CsRa2LuS4 (Cmmm) by HSE06 → calculated band gap 3.01 eV
LiSc2O3 (C2/m) by r2SCAN → calculated band gap 0.00 eV
Pd4Cu3In (Im-3m) by phonons alone in r²SCAN, at 300 K → mean free path of electrons at 300 K in r2SCAN 47.5 nm
SiO2 (I-42d) by r2SCAN → share of the lattice thermal conductivity that is tunnelling between modes at 300 K by the Boltzmann equation in r2SCAN 5 %, ratio of the best direction's lattice thermal conductivity to the worst's at 300 K by the Boltzmann equation in r2SCAN 1.13, lattice thermal conductivity in its worst direction at 300 K by the Boltzmann equation in r2SCAN 10.11 W/(m K), mean width of the phonons, as a share of their frequency, in r2SCAN at 300 K 2.4 %, lattice thermal conductivity in its best direction at 300 K by the Boltzmann equation in r2SCAN 11.43 W/(m K), free path beyond which half of the heat is carried at 300 K by the Boltzmann equation in r2SCAN 9.3 nm
BaV2O6 (C2/m) by r²SCAN+rVV10 → energy of formation -2.80 eV per atom [experimental value: BaV2O6 (C222): formation enthalpy = -2280 kJ/mol (298 K, thermochemical tables)]
Zr2Rh (I4/mmm) by r²SCAN+rVV10 → density 8.28 g/cm³, energy above competing phases -12 meV/atom, cohesive energy 6.51 eV/atom, states at Fermi level 0.72 per eV per atom
YThCu4 (Imm2) by r2SCAN → net moment 0.00 μB per atom
Pr2ONI (I-4m2) by r2SCAN → volume 24.4 Å³ per atom
AsO2 (C2/c) by r2SCAN → volume 10.4 Å³ per atom [experimental value: AsO2 (Pnma): volume = 13.63 Å³/atom (diffraction)]
Zr2N2ICl (P2/m) by r²SCAN+rVV10 → density 5.34 g/cm³, energy above competing phases -6 meV/atom, cohesive energy 5.99 eV/atom
BiAuO2 (P2_1/m), gap: HSE06, wavelength: 589, thickness: 500 by an independent-particle absorption spectrum (r²SCAN, shifted to HSE06's gap) → calculated height of the onset of absorption above the band gap 0.66 eV, spread of the onset of absorption between polarisations 0.54 eV, absorption coefficient at 589 nm 0.00 per μm, limiting solar efficiency of a film 500 nm thick 8.6 %
Na2TiMo2O9 (P3c1) by r2SCAN (remark: without LO-TO splitting) → top optical phonon 959 cm⁻¹
Sr2CoTaO6 (Fm-3m), temperature: 300 by r²SCAN+U → lattice thermal conductivity in its best direction at 300 K by the Boltzmann equation in r2SCAN 7.42 W/(m K), lattice thermal conductivity in its worst direction at 300 K by the Boltzmann equation in r2SCAN 7.42 W/(m K), ratio of the best direction's lattice thermal conductivity to the worst's at 300 K by the Boltzmann equation in r2SCAN 1.00, mean lattice thermal conductivity with one isotope of each element at 300 K by the Boltzmann equation in r2SCAN 7.44 W/(m K), mean width of the phonons, as a share of their frequency, in r2SCAN at 300 K 1.9 %, free path beyond which half of the heat is carried at 300 K by the Boltzmann equation in r2SCAN 6.8 nm
hexagonal GeSb2Te4 (R-3m) by r²SCAN+D4 → density 6.29 g/cm³, energy above competing phases 12 meV/atom [experimental value: density = 6.467 g/cm³ (stable, layered, calculated from lattice parameters)]
B1 SrS by r2SCAN → density 3.60 g/cm³, energy above competing phases -381 meV/atom, cohesive energy 4.84 eV/atom [experimental value: density = 3.7 g/cm³ (cubic, 288 K), cohesive energy = 212 kcal/mol (0 K)]
CaSn2N2 (P-3m1) by r²SCAN, of the electrons alone, at long wavelengths → refractive index 2.961, birefringence 0.536